TaNiAl (space group Imma); HSE; formation energy per atom: -0.5 eV/atom
BeCd3Se2Te2 (space group Cmm2); PET-OMat-S (machine-learned potential); V/N: 29 Å³ per atom
wurtzite GaN (space group P63mc), +3% shear strain between [0001] and [1-100]; BEEF-vdW; calculated smallest valence-to-conduction band gap at the same k-point: 1.657 eV; vs experiment: unstrained GaN (P63mc): band gap = 3.34 eV
ordered GaP0.5Sb0.5 (space group R3m), on the lattice of In2PSb; r²SCAN; avg. NN distance rNN: 2.611 Å; mean distance d_avg of the 4 nearest atoms from the Ga site: 2.702 Å